Simulation summary

* rhombohedral caesium germanium bromide: AM05 lattice parameter a 7.932 Å, c lattice constant 10.057 Å [measured: a = 7.905, c = 9.976 Å (powder X-ray diffraction)]
* thenardite-type cadmium orthosilicate: HSE06+D3 computed energy band gap 3.3 eV
* Tl2TeI6 (P2_1/c): RPBE (remark: it relaxed far from the starting structure) computed E_g^dir 1.94 eV [measured: optical gap = 1.47 eV (optical)]
* barringerite (diiron phosphide): DFT (LDA) mean atomic volume 10 Å³ per atom [measured: volume = 11.46 Å³/atom (295 K, diffraction)]
* Zr3Al (Pm-3m): vdW-DF-cx isotropic shear modulus 58.7 GPa, isotropic Young's modulus 149 GPa, ν_iso 0.266, C11 156 GPa, C12 81.2 GPa, C13 81.2 GPa [measured: Young's modulus = 135 GPa (L1_2)]
* CaMn2O4 (Pbcm): rVV10 Mn spin moment 3.01 μ_B [measured: ordered moment = 3.6 μB (orthorhombic, for Mn, 4.2 K)]
* YBCO-124 (Ba2YCu4O8): vdW-DF2 Cu spin moment 0.00 μ_B
* aragonite CaCO3 (Pnma): r2SCAN+rVV10 E_coh 6.18 eV per atom [measured: CaCO3 (R-3c): cohesive energy = 2850 kJ/mol (standard enthalpy of atomization)]
* cotunnite-type calcium dihydride: PBE+D3 mean atomic volume 11 Å³ per atom [measured: volume = 11.98 Å³/atom (diffraction)]
* U3Si (I4/mcm): LAK U spin moment 2.13 μ_B
* niobium(V) iodide (P-1), structure from r2SCAN with the rVV10 vdW correction: hybrid DFT (HSE06) computed energy band gap 1.3 eV [measured: NbI5 (phase not stated): band gap = 1.0 eV]
* Zn2P2S6 (C2/m), on the r2SCAN+rVV10 structure: CAM-B3LYP computed E_g^dir 6.43 eV
* α-quartz-type gallium(III) arsenate: B3LYP mean atomic volume 15 Å³ per atom [measured: volume = 13.63 Å³/atom (293 K, diffraction)]
* sulvanite copper niobium selenide (P-43m): BLYP lattice parameter a 5.890 Å [measured: a = 5.655 Å (powder XRD)]
* strontium dinitrate (Pa-3): hybrid DFT (HSE06) bulk elastic modulus 31 GPa [measured: bulk modulus = 33.7 GPa (at 293 K)]
* DyCuGe (P6_3mc): r2SCAN0 lattice parameter a 4.225 Å, c lattice constant 7.256 Å [measured: a = 4.231, c = 7.179 Å (polycrystal, 300 K, powder XRD)]
* ZnSO4·7H2O (P212121): DFT-PBEsol bulk elastic modulus 29 GPa
* zinc-blende CdTe (F-43m): RPBE C33 41.1 GPa, C44 17.5 GPa, C66 17.5 GPa [measured: C44 = 20.4 GPa (cubic)]
* β-NaFeO2-type lithium selenogallate, r2SCAN-optimized structure: hybrid DFT (HSE06) computed energy band gap 3.2 eV [measured: band gap = 3.34 eV (single crystal, 298 K)]
* rock-salt hafnium(III) nitride: HSEsol Debye temperature θ_D 524 K [measured: Debye temperature = 291 K (NaCl type, 298 K, diffraction, X-ray Debye-Waller factors)]
* rock-salt PbTe (Fm-3m), on the r2SCAN+rVV10 structure: hybrid DFT (HSE06) computed E_g^dir 1.15 eV [measured: smallest direct gap = 0.32 eV (rocksalt, 300 K, direct)]
* Tl2Ba2CaCu2O8 (I4/mmm): rev-vdW-DF2 enthalpy of formation -1.7 eV per atom
* double perovskite Ba2MgWO6 (Fm-3m): DFT-PBE ε_s 25 [measured: static permittivity = 19 (complex perovskite, at microwave frequency)]
* spinel silver orthomolybdate, geometry optimized at the r²SCAN-D4 level: DFT (r2SCAN) optical dielectric constant 4.88
* Cr3Si-type V3Ge: optB88-vdW C33 236 GPa, C44 42.1 GPa, C66 42.1 GPa [measured: C44 = 70 GPa (A15)]
* scheelite-type barium tungsten oxide: r2SCAN, at 300 K with vibrations mean atomic volume 17 Å³ per atom
* zircon-type ZrSiO4: BLYP mean atomic volume 11 Å³ per atom [measured: volume = 10.91 Å³/atom (diffraction)]
* titanium(III) oxide chloride (Pmmn): vdW-DF2 enthalpy of formation -2.6 eV per atom [measured: formation enthalpy = -184.2 kcal/mol (298 K)]
* L10 platinum manganese: SCAN mean atomic volume 14 Å³ per atom [measured: volume = 13.79 Å³/atom (diffraction)]
* Ag8SiS6 (Pna2_1): LAK enthalpy of formation -0.4 eV per atom
* Magnéli phase V5O9: DFT-PBE enthalpy of formation -2.3 eV per atom [measured: formation enthalpy = -3380.4 kJ/mol (298 K)]
* manganese diiodide (P-3m1), structure optimized with r2SCAN+rVV10+U: G0W0@HSE06 computed energy band gap 4.5 eV [measured: MnI2 (P-3m1): band gap = 4.4 eV (film, 1 layer, scanning tunnelling microscopy and spectroscopy)]